CrCoCuPb (F-43m)
functional: DFT-PBE
remark: doubtful
volume per atom: 15.2 Å^3/atom

TaNbP2 (Imm2)
functional: PET-OMat-S (machine-learned potential)
Hill-averaged shear modulus GH: 111.5 GPa
modulus of elasticity (Hill average): 281.5 GPa
Poisson's ratio νH in the Hill approximation: 0.262
polycrystalline P-wave velocity: 6.310 km s⁻¹
speed of sound (shear waves, polycrystal): 3.583 km s⁻¹
Debye characteristic temperature from elastic data: 470.2 K

MgZrTa2O8 (P2)
functional: DFT-PBE
remark: doubtful
conduction-band effective mass: 1.32 m₀

Ba2BiTaO6 (R-3), -1% biaxial strain in the (0001) plane
functional: HSE06@PBE
calculated lowest direct band-gap energy E_dir: 3.836 eV
measured: Ba2BiTaO6 (R-3): band gap 3.2 eV (film, 40 nm, optical absorption)

Na2O (sodium oxide) (P63/mmc), at 0.5 GPa
functional: r2SCAN+SOC
volume per atom: 12.5 Å^3/atom
measured: Na2O (Fm-3m) at ambient pressure: volume 14.25 Å³/atom (diffraction)

HfMo2ReS8 (P3m1), on the lattice of TiMo2ReS8
functional: PBE+D3(BJ)
density of electronic states g(E) within roughly 0.4 eV on either side of the Fermi level: 0.284 states/eV per atom
spin polarization near the Fermi level: 18.16 %
largest atomic spin magnetic moment: 0.448 μB

PrMnCu10 (Cmmm)
functional: DFT-PBE
lattice parameter a: 11.67 angstrom
b: 11.75 angstrom
lattice parameter c: 4.966 angstrom

W2S3Te (Pmc21), -3.6% uniaxial strain along [100]
functional: PET-OMat-S+D3(BJ) (machine-learned potential)
energy relative to the unstrained structure: 16.02 meV/atom
axial stress under uniaxial loading (tensile positive): -7.469 GPa

MnFeCoPt (Amm2)
functional: DFT-PBE
ΔEf: -0.09 eV per atom

TiMoS4 (P-6m2)
functional: PBE+D3(BJ)
ΔEf: -1.13 eV per atom

HgZnS2 (P63mc), +2.25% uniaxial strain along [1-100], other dimensions held
functional: PBE+D3(BJ)
conduction-band effective mass: 0.08 m₀

double perovskite Ba2CoMoO6, -2% biaxial strain in the (001) plane
functional: DFT-PBEsol
density of electronic states g(E) within roughly 0.2 eV on either side of the Fermi level: 0.405 states/eV per atom
spin polarization near the Fermi level: -96.36 %
largest atomic spin magnetic moment: 2.543 μB
energy relative to the unstrained structure: 7.385 meV/atom
mean in-plane stress σ∥ (positive = tensile): -4.632 GPa
measured: unstrained Ba2CoMoO6 (Fm-3m): ordered moment 2 μB (for Co, 4 K, neutron diffraction)

BN (boron nitride) (Fmm2), +2.4% uniaxial strain along [100]
functional: DFT (LDA)
conduction-band effective mass: 0.47 m₀

GdPtSb (F-43m)
functional: CHGNet 0.3.0 (machine-learned potential)
remark: without LO-TO splitting
highest optical phonon frequency at Γ: 99 cm-1

3C-germanium carbide, -1.5% biaxial strain in the (110) plane
functional: GFN1-xTB (tight binding)
volume per atom: 12.1 Å^3/atom

PbGe4STe4 (R3m)
functional: DFT-PBE
calculated band gap Eg: 0.54 eV

InGaN2 (Cm), +5.4% shear strain between [100] and [010]
functional: GLLB-SC
calculated lowest direct band-gap energy E_dir: 1.118 eV
measured: In0.5Ga0.5N (alloy, wurtzite, P63mc): band gap 1.75 eV (film, 295 K, optical absorption)

Cu3TeS3Cl (R3m), +1% biaxial strain in the (11-20) plane
functional: DFT-PBE
conduction-band effective mass: 0.39 m₀

CdMnO2 (R-3m), +1.2% biaxial strain in the (0001) plane
functional: DFT-PBEsol
remark: doubtful
density of electronic states g(E) within roughly 0.2 eV on either side of the Fermi level: 0.154 states/eV per atom
spin polarization near the Fermi level: 84.94 %

LaYS3 (P3m1)
functional: DFT (LDA)
directionally averaged hole effective mass (harmonic mean): 0.405 m₀
Hill-averaged shear modulus GH: 20.40 GPa
modulus of elasticity (Hill average): 55.96 GPa
elastic modulus C11: 110.6 GPa
elastic modulus C12: 75.76 GPa

hcp Nb (P63/mmc)
functional: RPBE
volume per atom: 18.9 Å^3/atom
measured: Nb (Im-3m): volume 17.98 Å³/atom (diffraction)

Hf2SnSiO8 (P-1), -1% biaxial strain in the (010) plane
functional: DFT-PBE
remark: doubtful: it includes the strain energy of another functional's geometry
energy relative to the unstrained structure: 9.232 meV/atom

Mo4SSe7 (Cm), at 3 GPa
functional: PBE+D3(BJ)
lattice parameter a: 25.21 angstrom
b: 3.230 angstrom
lattice parameter c: 5.592 angstrom
mass per unit volume: 7.244 g/cc
average nearest-neighbor distance ⟨dNN⟩: 2.483 angstrom
distance from sulfur to the closest atom in its first coordination shell: 2.393 angstrom

Co5PdNi4 (P3m1), -2.25% biaxial strain in the (0001) plane, other dimensions held
functional: EAM (force field)
energy relative to the unstrained structure: 16.73 meV/atom
mean in-plane stress σ∥ (positive = tensile): -11.03 GPa